Computed values

rhombohedral Na$_{5}$Sr$_{4}$Ta$_{7}$O$_{24}$ (sodium strontium tantalum oxide) in R3 / hybrid DFT (HSE06) / calculated bandgap energy: 4.4 eV
tetragonal SrMn$_{2}$N$_{2}$ (strontium manganese nitride) in I4/mmm / hybrid DFT (HSE06) / calculated bandgap energy: 1.6 eV
trigonal GaAlN$_{2}$H$_{4}$ in P3m1 / r²SCAN+D4 / calculated bandgap energy: 4.4 eV
Sc3AsO6 in P-3 / GW (G0W0@r²SCAN) / calculated bandgap energy: 6.0 eV
cubic LiBiSe$_{2}$ (lithium bismuth selenide) in Fd$\bar{3}$m / hybrid DFT (HSE06) / calculated bandgap energy: 2.1 eV
tetragonal NaRuO$_{4}$ (sodium ruthenium oxide) in I4$_{1}$/a / hybrid DFT (HSE06) / calculated bandgap energy: 1.4 eV
AlB2-type NbB$_{2}$ / DFT (r2SCAN) / calculated bandgap energy: 0.0 eV; vs experimental value: band gap 0 eV (a metal, no gap)
trigonal LaW$_{3}$O$_{9}$ (lanthanum tungsten oxide) in P$\bar{3}$m1 / DFT (r2SCAN) / calculated bandgap energy: 0.0 eV
Ruddlesden–Popper Li$_{2}$SrNb$_{2}$O$_{7}$ in I4/mmm / an optimally tuned hybrid with spin-orbit coupling / calculated bandgap energy: 3.4 eV
triclinic PdSBr$_{2}$ in P$\bar{1}$ / HSE06+D3 / calculated bandgap energy: 2.2 eV
CsAgBr2 in P4/nmm / r²SCAN+rVV10 / calculated bandgap energy: 2.4 eV
orthorhombic Ca$_{4}$Ga$_{3}$Si$_{5}$ (calcium gallium silicide) in Fmm2 / DFT (r2SCAN) / calculated bandgap energy: 0.0 eV
cubic HfOsTe (hafnium osmium telluride) in F$\bar{4}$3m / rev-vdW-DF2 / calculated bandgap energy: 0.0 eV
orthorhombic Ba$_{3}$Ga$_{2}$N$_{4}$ (barium gallium nitride) in Pnna / hybrid DFT (HSE06) / calculated bandgap energy: 2.6 eV
trigonal Li$_{4}$Mg$_{2}$ON$_{2}$ in P$\bar{3}$m1 / DFT (r2SCAN) / calculated bandgap energy: 3.4 eV
ScCsH₄ in P4/mmm / hybrid DFT (HSE06) / calculated bandgap energy: 2.7 eV
hexagonal Dy$_{3}$WO$_{6}$(BO$_{3}$) in P6$_{3}$ / hybrid DFT (HSE06) (remark: 4f levels left out) / calculated bandgap energy: 4.9 eV
tetragonal CdClF in P4/nmm / hybrid DFT (HSE06) / calculated bandgap energy: 3.9 eV
tetragonal AcSI in P4/nmm / hybrid DFT (HSE06) / calculated bandgap energy: 3.5 eV
half-Heusler LiZnP / hybrid DFT (HSE06) / calculated bandgap energy: 1.9 eV; vs experimental value: band gap 2.04 eV (optical measurement at room temperature)
elpasolite Cs$_{2}$LiLaCl$_{6}$ in Fm$\bar{3}$m / hybrid DFT (HSE06) / calculated bandgap energy: 6.3 eV
rhombohedral CaIn$_{2}$Te$_{4}$ (calcium indium telluride) in R$\bar{3}$m / hybrid DFT (HSE06) / calculated bandgap energy: 0.5 eV
tetragonal Tl$_{2}$ReNCl$_{4}$ in P4mm / DFT (r2SCAN) / calculated bandgap energy: 1.1 eV
orthorhombic SrCaSi (strontium calcium silicide) in Pnma / hybrid DFT (HSE06) / calculated bandgap energy: 0.8 eV
tetragonal BePdS$_{2}$ (beryllium palladium sulfide) in P4$_{2}$/mmc / hybrid DFT (HSE06) / calculated bandgap energy: 1.7 eV
orthorhombic PbICl in Cmcm / rev-vdW-DF2 / calculated bandgap energy: 2.3 eV
orthorhombic Li$_{2}$Ba$_{4}$Cd$_{3}$P$_{6}$ (lithium barium cadmium phosphide) in Cmcm / r²SCAN+rVV10 / calculated bandgap energy: 0.7 eV
monoclinic Li$_{3}$YI$_{6}$ (lithium yttrium iodide) in C2 / hybrid DFT (HSE06) / calculated bandgap energy: 4.1 eV
cubic CsAgPdBr$_{6}$ (cesium silver palladium bromide) in F$\bar{4}$3m / r²SCAN+rVV10 / calculated bandgap energy: 0.0 eV
PbSc₃N in Pm3̄m / DFT-PBE / calculated bandgap energy: 0.0 eV
trigonal BaMg$_{2}$Sb$_{2}$ (barium magnesium antimonide) in P$\bar{3}$m1 / hybrid DFT (HSE06) / calculated bandgap energy: 1.4 eV
trigonal Ta$_{2}$NbGaB$_{4}$ (tantalum niobium gallium boride) in P3m1 / DFT (r2SCAN) / calculated bandgap energy: 0.0 eV